First-principles data

NdCuOTe (P4/nmm) by DFT-HSE06 (remark: 4f levels left out) -> calculated band gap 2.23 eV [measured: band gap 2.26 eV (293 K, optical absorption edge)]
δ-AuSn (P6_3/mmc) by DFT-r2SCAN -> net moment 0.00 μB per atom